Within DFT-r2SCAN, Li₂Cu₂ZrS₄ (space group C2/m, monoclinic) is found to have a volume of 17.1 A^3/atom.
Within DFT-r2SCAN, Li₂BeH₄ (space group Pmn2₁, orthorhombic) (NSP calculation) is found to have a volume of 9.3 A^3/atom. In experiments on Li2BeH4 (P21/c), the volume is 8.76 Å³/atom (293 K, diffraction).
WMnP₂ (space group P6₃/mmc, hexagonal) was studied in DFT-r2SCAN, where its volume equals 14.0 A^3/atom.
Within DFT-r2SCAN, Ba₅Ga₅Bi (space group P6̄m2, hexagonal) is found to have a volume of 31.4 A^3/atom.
Within DFT-r2SCAN, AgGaS₂ (space group C222, orthorhombic) is found to have a volume of 21.5 A^3/atom. As measured, AgGaS2 (I-42d) has a volume of 21.30 Å³/atom (diffraction).
Within DFT-r2SCAN, Sc₂Sn₇ (space group Pmmn, orthorhombic) is found to have a volume of 25.2 A^3/atom.
Within DFT-r2SCAN, NaCu₂S₂ (space group P3̄m1, trigonal) is found to have a volume of 17.1 A^3/atom.
Within r2SCAN+D4, Bi₂Te₃ (space group C2/m, monoclinic) is found to have a volume of 35.2 A^3/atom. In the lab, Bi2Te3 (R-3m) shows a volume of 33.95 Å³/atom (diffraction).
ThGeO₄ (space group F4̄3m, cubic) (NSP calculation) was studied in DFT-r2SCAN, where its volume equals 30.7 A^3/atom. Experimentally, ThGeO4 (I41/amd) has a volume of 14.24 Å³/atom (diffraction).
TiTc2Si6 (space group I4/mmm) was studied in DFT-r2SCAN, where its volume equals 13.1 A^3/atom.
Within r2SCAN+rVV10, ScSiH (space group Cmcm, orthorhombic) is found to have a volume of 12.4 A^3/atom.
Within DFT-r2SCAN, ScAlCO (space group P3m1, trigonal) is found to have a volume of 11.6 A^3/atom. Experiment gives ScAlCO (R-3m) a volume of 11.55 Å³/atom (293 K, diffraction).
Ti₃CdB₄ (space group R3̄m, rhombohedral) was studied in DFT-r2SCAN, where its volume equals 11.2 A^3/atom.
Within r2SCAN+rVV10, Tl3SeI (space group Cmcm) is found to have a volume of 35.6 A^3/atom.
Within DFT-PBEsol, PbBi (space group P4/mmm, tetragonal) is found to have a volume of 30.4 A^3/atom.
Na₅MgSnSb (space group P6̄m2, hexagonal) was studied in r2SCAN+rVV10, where its volume equals 27.9 A^3/atom.
Within r2SCAN+rVV10, Nb6SnAs (space group Pm-3) is found to have a volume of 17.6 A^3/atom.
Na4Ti11O24 (space group C2/m) was studied in DFT-r2SCAN, where its volume equals 12.1 A^3/atom.
RaPtO₂ (space group Cmcm, orthorhombic) was studied in DFT-r2SCAN, where its volume equals 20.7 A^3/atom.
RbNa(IO3)2 (space group R3) was studied in DFT-r2SCAN, where its volume equals 17.7 A^3/atom.
KPb₂Ta₃O₁₀ (space group P4/mmm, tetragonal) was studied in DFT-r2SCAN, where its volume equals 14.8 A^3/atom.
Within r2SCAN+rVV10, NiBi₂ (space group Fm3̄m, cubic) is found to have a volume of 23.8 A^3/atom.
Within rev-vdW-DF2, LaTeCl (space group P4/nmm) is found to have a volume of 28.1 A^3/atom.
Within DFT-PBEsol, K2Pb2Se3 (space group R3) is found to have a volume of 31.0 A^3/atom.
AlB2-type YSi₂ (NSP calculation) was studied in DFT-r2SCAN, where its volume equals 19.1 A^3/atom. Experiment gives YSi2 (P6/mmm) a volume of 17.71 Å³/atom (diffraction).
Within DFT (LDA), Pd₃In (space group Pmmn, orthorhombic) is found to have a volume of 15.2 A^3/atom.
GaAl₃O₆ (space group R3, rhombohedral) was studied in DFT-HSE06, where its volume equals 8.7 A^3/atom.
Within DFT-r2SCAN, SrIr₃B₂ (space group P6/mmm, hexagonal) is found to have a volume of 13.7 A^3/atom.
Within r2SCAN+D4, GaAs (space group P6222) is found to have a volume of 20.4 A^3/atom. As measured, GaAs (F-43m) has a volume of 22.59 Å³/atom (diffraction).
CuBe₂ (space group Fd3̄m, cubic) was studied in DFT-r2SCAN, where its volume equals 8.8 A^3/atom.
LiNbMoO6 (space group P21) was studied in r2SCANh, where its volume equals 11.6 A^3/atom.
Within r2SCAN+rVV10, ThCo₂Si₂ (space group I4/mmm, tetragonal) is found to have a volume of 15.5 A^3/atom.